intermetallic CePt12 (I4/mmm, No. 139), (110) face by GGA-PBEsol → WF 5.74 eV
calcite (calcium carbonate) by r2SCAN+rVV10 → E_form -2.48 eV/atom; vs measured: formation enthalpy = -1207.6 kJ/mol (298 K)
zirconium aluminum carbide ZrAl4C4 (P-3m1, No. 164), (0001) face by RPBE → Ead of N using RPBE 1.82 eV
NaZrPd6 (I4/mmm) by r²SCAN → magnetization M 0.00 μ_B/atom
bismuth zinc tin oxide Bi2ZnSnO8 (C2/c, No. 15) by r²SCAN → volumetric mass density 8.18 g cm⁻³, decomposition energy (negative if stable) 65 meV per atom, crystal binding energy relative to isolated atoms 3.90 eV/atom
AgCN (R3m) by r2SCAN+rVV10 → V/N 16.7 Å^3/atom
zirconium titanium niobium nitride ZrTiNbN4 (P2/m, No. 10) by r²SCAN → V/N 11.9 Å^3/atom
Zr2B2C (R-3m, No. 166), (01-18) face by r²SCAN → surface energy 2.76 J m-2
inverse perovskite Sr3SnO by r2SCAN+rVV10 → V/N 26.9 Å^3/atom
La2OSe2 (P21/c, No. 14) by r²SCAN → E_form -2.83 eV/atom
tantalum palladium silicide Ta48PdSi15 (P1, No. 1) by r²SCAN → V/N 16.8 Å^3/atom
intermetallic Ca4MgSn3 (I4/mcm, No. 140) by r²SCAN → magnetization M 0.00 μ_B/atom
MgAl2SiN4 (Pc, No. 7) by r²SCAN → bulk modulus B0 199 GPa
sodium dysprosium oxide NaDyO2 (I41/amd, No. 141) by HSE (remark: 4f levels left out) → calculated band gap 5.87 eV
CuAlTe2 (Pmc21) by r2SCAN+rVV10 → E_form -0.39 eV/atom
Sc4ZrC4 (I4/m) by r²SCAN → calculated band gap 0.00 eV
manganese iron silicide Mn2Fe7Si3 (P-3m1, No. 164), (10-12) face by r²SCAN → surface energy 2.18 J m-2
Ti5Fe2Ru8Sn2Si3 (R-3m) by HSE → calculated smallest direct band-gap energy Eg,dir 0.39 eV
Sn3Sb2Te3 (R3m) by HSE → calculated smallest direct band-gap energy Eg,dir 0.48 eV
face-centered cubic lanthanum, ISPIN = 1 by r²SCAN → V/N 36.9 Å^3/atom; vs measured: La (Fm-3m): volume = 37.30 Å³/atom (diffraction)
barium bismuth ruthenium oxide BaBi2Ru8O24 (R-3, No. 148) by HSE → calculated band gap 1.97 eV
Mg3Mn2(CN2)5 (C2/m, No. 12), (100) face, against: CdTe by HSE06, as a correction to r2SCAN+rVV10 → ionization energy (HSE06) 5.35 eV, electron affinity χ calculated with HSE06 1.56 eV
cesium lanthanum iridium silicide CsLa2Ir2Si8 (Cmmm, No. 65) by r²SCAN → V/N 21.6 Å^3/atom
NaCaVO4 (Cmcm) by HSE → calculated band gap 5.32 eV
Cu2Al2Si3P4Se4 (P-4, No. 81) by HSE → calculated smallest direct band-gap energy Eg,dir 1.95 eV, volumetric mass density 3.82 g cm⁻³, decomposition energy (negative if stable) 35 meV per atom
Hf2N2S (P-3m1, No. 164) by r2SCAN+rVV10 → V/N 14.1 Å^3/atom
Y3InAs2Te2 (R-3m, No. 166) by r²SCAN → modulus of rigidity 31 GPa, Young's modulus 75 GPa
magnesium tin selenide Mg2SnSe3 (C2/c, No. 15) by r²SCAN → bulk modulus B0 60 GPa
Ca23HgSb8(BO3)8 (P1, No. 1) by r2SCANh → magnetization M 0.00 μ_B/atom
GaNbSi22O48 (P1, No. 1) by derived from HSE06, and from the study of self-trapping (r2SCAN+rVV10, with the carrier's self-interaction removed), with any spin-orbit correction → calculated energy gap, corrected for any spin-orbit coupling, minus the depth of the self-trapped hole (STH) state measured from the VBM 3.24 eV
strontium tungsten oxide Sr2WO5 (Pnma, No. 62), start: r²SCAN by G0W0 from r2SCAN → minimum direct G0W0 band gap (r2SCAN starting point) 4.99 eV, Eg,dir − Eg (G0W0 on r2SCAN) 0.00 eV; vs measured: Sr2WO5 (Pna21): band gap = 4.0 eV (powder, UV-vis diffuse reflectance)
gallium telluride GaTe3 (P-3m1, No. 164) by r2SCAN+D4 → modulus of rigidity 17 GPa, Young's modulus 42 GPa